* Mn2PdBi2 (C2/m): r2SCAN+rVV10 average volume per atom 21.2 Å3/atom
* thulium chromium germanide TmCrGe (P-6m2): DFT-r2SCAN average volume per atom 20.1 Å3/atom
* lanthanum scandium carbide LaScC2 (Pm): r2SCAN+rVV10 average volume per atom 17.5 Å3/atom
* Al3SbO6 (R-3): r2SCAN+rVV10 average volume per atom 11.2 Å3/atom
* strontium zirconium nitride SrZrN2 (P63/mmc): DFT-r2SCAN average volume per atom 14.5 Å3/atom
* bismuth diselenide (C2/m): r2SCAN+D4 average volume per atom 29.7 Å3/atom
* strontium vanadium oxide SrVO3 (P4mm): DFT-HSE06 average volume per atom 11.6 Å3/atom [observed: SrVO3 (Pm-3m): volume = 11.33 Å³/atom (diffraction)]
* rhodium oxide Rh4O3 (I41/amd): DFT-r2SCAN average volume per atom 12.5 Å3/atom
* gallium monofluoride (P4/nmm), no spin: DFT-HSE06 average volume per atom 17.5 Å3/atom
* gold ruthenium oxide AuRuO2 (C2/m): DFT-r2SCAN average volume per atom 12.4 Å3/atom
* WMn3Al4Si4 (P4/nmm): DFT-r2SCAN average volume per atom 12.6 Å3/atom
* silver ruthenium sulfide AgRuS3 (P21), no spin: r2SCAN+rVV10 average volume per atom 16.7 Å3/atom